We ran PET-MAD-S 1.6 (machine-learned potential) on Zr3HfO8 [I-42m] (uniaxial [110] strain of +1%) and found that its strain energy Es is 0.957 meV per atom and its uniaxial tensile stress (negative in compression) is 2.608 GPa.
When GeSn2N4 [P21/m] (uniaxial [001] strain of -1%) is calculated with AM05, the theoretical band gap is 0.3 eV.
When Sn3SiC4 [P-43m] (-1.2% biaxial strain parallel to (001)) is calculated with DFT (PBE), the minimum optical phonon frequency ω_min at the Γ point (imaginary modes negative) is 138.1 cm-1, the mean clamped-ion dielectric constant is 9.361 and the directionally averaged long-wavelength refractive index is 3.060.
We ran SevenNet-0 (machine-learned potential) on Co3Cu3O8 [R-3m] and found that its minimum optical phonon frequency ω_min at the Γ point (imaginary modes negative) is -111.6 cm-1.
When GaIn3P4 [P-43m] (uniaxial [110] strain of -3.6%) is calculated with PBE0@PBE, the theoretical lowest direct bandgap is 2.171 eV. In experiments on In0.75Ga0.25P (P63mc), the band gap is 1.6 eV (nanostructure, 10 K, photoluminescence assigned to band-to-band emission).
We ran rVV10 on TiW2ZrSi4 [Pmm2] and found that its density of states N(E) averaged over approximately EF ± 0.2 eV is 0.455 states/eV per atom.
We ran DFT (LDA) on GeO2 [R32] and found that its bulk modulus B is 48 GPa. Experimentally, GeO2 (rutile, P42/mnm) has a bulk modulus of 265 GPa.
When BiZrBaNaO6 [F-43m] (+1% biaxial strain parallel to (001), zero out-of-plane strain) is calculated with vdW-DF-C09 (remark: doubtful), the electron effective mass m* is 0.33 mₑ.
We ran DFT (PBE) on Ru2CTe [Pmn21] and found that its density of states N(E) averaged over approximately EF ± 0.2 eV is 0.584 states/eV per atom.
We ran DFT (PBEsol) on Nb3HfGe4 [Pmmn] and found that its theoretical band gap is 0.0 eV.
We ran SevenNet-0 (machine-learned potential) on Bi2O2Se [I4/mmm] (remark: without LO-TO splitting) and found that its top zone-centre optical mode is 396 cm-1.
We ran PBE+D3(BJ) on α-SnO (+1.2% biaxial strain parallel to (001)) and found that its mean atomic volume is 18 Å³ per atom. In experiments on unstrained SnO (P4/nmm), the volume is 18.13 Å³/atom (296 K, diffraction).